Measurements on Fe2SiO4 (Fd-3m) find a formation enthalpy of -1472 kJ/mol (298.15 K). With HSE06, we obtain for Fe2SiO4 spinel a formation energy of -2.1 eV/atom.
With r2SCAN+U, we obtain for Li11Mn12(BO3)12 in P1, No. 1 a formation energy of -2.4 eV/atom.
With r2SCAN, we obtain for Sr3CoNbO7 in Aea2, No. 41 a formation energy of -2.8 eV/atom.
With r2SCAN, we obtain for Ru4Pt3 in R-3m, No. 166 a formation energy of 0.0 eV/atom.
With r2SCAN+rVV10, we obtain for In2SnTe in I-42d, No. 122 a formation energy of -0.2 eV/atom.
Calculations on Y4GeS3 in R-3m with PBEsol yield a formation energy of -1.8 eV/atom.
With r2SCAN, we obtain for TmCoSi2 in Cmcm, No. 63 a formation energy of -0.8 eV/atom.
Calculations on ordered BeTe0.75Se0.25 in I-42m, No. 121 with r2SCAN+rVV10 yield a formation energy of -0.6 eV/atom.
Calculations on NaCo(SO4)2 in C2/m, No. 12 (no spin) with r2SCAN+rVV10 yield a formation energy of -1.6 eV/atom.
Calculations on AuInSe2 in Fdd2, No. 43 with HSE06 yield a formation energy of -0.4 eV/atom.
Calculations on Th4SiAs3 in P2/c with r2SCAN+rVV10 yield a formation energy of -1.4 eV/atom.
Calculations on Pd8In in I4/mmm with r2SCAN yield a formation energy of -0.2 eV/atom.
When MgB4 (Pnma) is measured, the formation enthalpy is -105.1 kJ/mol (298 K). Calculations on MgB4 in Pnma, No. 62 with r2SCAN yield a formation energy of -0.2 eV/atom.
Calculations on perovskite SrCoO3 with r2SCAN yield a formation energy of -1.9 eV/atom.
Calculations on Ag2GeTeS2 in Imm2 with r2SCAN yield a formation energy of -0.2 eV/atom.
With r2SCAN, we obtain for HfVW in Cmcm a formation energy of -0.1 eV/atom.
Calculations on AgCuZnGeTe4 in I-4 with r2SCAN+rVV10 yield a formation energy of -0.2 eV/atom.
With r2SCAN, we obtain for Er2V2O7 in Fd-3m a formation energy of -3.3 eV/atom.
In experiments on MgF2 (P42/mnm), the formation enthalpy is -1120 kJ/mol, or -3.87 eV/atom (298 K). With r2SCAN, we obtain for alpha-PbO2-type MgF2 a formation energy of -3.8 eV/atom.
Calculations on Li3CuB3O7 in P-1, No. 2 with r2SCAN yield a formation energy of -2.3 eV/atom.
Calculations on AgIn2Te3I in Cm, No. 8 with r2SCAN+rVV10 yield a formation energy of -0.4 eV/atom.
With r2SCAN+rVV10, we obtain for NaAcS2 in R-3m, No. 166 a formation energy of -2.1 eV/atom.
With r2SCANh, we obtain for Ra2CuTeO6 in I4/mmm, No. 139 a formation energy of -1.9 eV/atom.
Calculations on CaThI6 in P-31c, No. 163 with r2SCAN+rVV10 yield a formation energy of -1.6 eV/atom.
With r2SCAN, we obtain for Rh7Pt in Fm-3m, No. 225 a formation energy of 0.0 eV/atom.
With r2SCAN, we obtain for TiMnPt2 in P4/mmm, No. 123 a formation energy of -0.9 eV/atom.
Calculations on ZrFe4Si2 in Pnnm with r2SCAN yield a formation energy of -0.4 eV/atom.
Measurements on Na3AlF6 (P21/c) find a formation enthalpy of -3318 kJ/mol (cryolite, 298 K). Calculations on Na3AlF6 in P21/c with r2SCAN+rVV10 yield a formation energy of -3.5 eV/atom.
With HSE06, we obtain for Tl2MoF5 in C2/c, No. 15 a formation energy of -2.2 eV/atom.
Calculations on Ni3Rh13 in Amm2, No. 38 with r2SCAN yield a formation energy of 0.1 eV/atom.
Calculations on LiAuS in Fddd with r2SCAN yield a formation energy of -0.8 eV/atom.
Calculations on AgCoF6 in P-1 with r2SCAN+U yield a formation energy of -1.6 eV/atom.